Simulation summary

Crystal	Space group	System	Method	Remark	Bulk modulus [GPa]	experiment
RhLi7	#225	-	MACE-MPA-0 (machine-learned potential)	-	28	-
Co15AgSn4	#123	-	DFT (PBEsol)	-	197	-
TiTa3	#225	-	SevenNet-l3i5 (machine-learned potential)	-	169	-
Sr2CuSb	#225	-	PET-OMat-S (machine-learned potential)	-	33	-
Zr5GaGe2	#140	-	PET-OMat-S (machine-learned potential)	-	113	-
LiTaO2	#160	-	DFT (PBEsol)	-	168	-
Nb2Co3Ir	#166	-	PET-OMat-S (machine-learned potential)	-	230	-
CsKPdSi2	P3m1	on the lattice of CsRbPdSi2	DFT (r2SCAN)	-	17	-
W2TiSiC4	#156	-	DFT (r2SCAN)	-	219	-
La4CuAg2In	R-3m	-	PET-MAD-S 1.6 (machine-learned potential)	-	53	-
TaW5	#12	-	hybrid DFT (HSE06)	-	308	-
Cr4AgZnS8	F-43m	-	DFT (r2SCAN)	-	91	-
Mo2SSe3	P3m1	-	rev-vdW-DF2	-	52	-
Hf4Ru5In	#123	-	DFT (r2SCAN)	-	203	-
Mn3Ir	#221	-	SevenNet-0 (machine-learned potential)	doubtful: the cell is unstable against strain in DFT	371	-
cubic inverse perovskite Ca3GeO	-	-	MACE-MPA-0 (machine-learned potential)	-	61	-
SrMnP	#129	at 4.5 GPa	SevenNet-l3i5 (machine-learned potential)	doubtful: it relaxed to a cell whose proportions differ from the given one's by over 8%	74	-
AgBi2	P-3m1	-	vdW-DF2	-	36	-
iron palladium	#51	-	EAM (force field)	-	168	-
FePdAs	#129	-	rVV10	-	148	-
MgSn2HgTe4	#10	-	PET-MAD-S 1.6 (machine-learned potential)	-	43	-
TiIn7	Fm-3m	-	SevenNet-l3i5 (machine-learned potential)	-	47	-
wurtzite HgSe	P63mc	-	Stillinger-Weber (force field)	-	52	HgSe (F-43m): bulk modulus = 50 GPa
Mg4Se3S	#215	-	DFT (r2SCAN)	-	52	-